Calculated properties

At the rev-vdW-DF2 level, Ta2K3AsSe11 [Cc, no. 9] shows a lattice parameter a of 14.892 Å, a b-axis lattice constant of 12.915 Å, a cell parameter along the c axis of 9.889 Å and an interaxial angle β of 99.99 degrees. According to DFT (PBEsol), clathrate-I Au3Ba4Ge20 has a volume of 23.2 Å^3/atom. In experiments on it, the volume is 23.32 Å³/atom (diffraction). At the RPBE level, ScRh3 [Pm-3m] shows a lattice parameter a of 3.956 Å. Measurements on it find a = 3.909 Å (diffraction). At the BLYP level, Fe5Tb3O12 [Ia-3d, no. 230] shows a single-crystal elastic constant C33 of 223 GPa, a single-crystal elastic constant C44 of 66.4 GPa and a single-crystal elastic constant C66 of 66.4 GPa.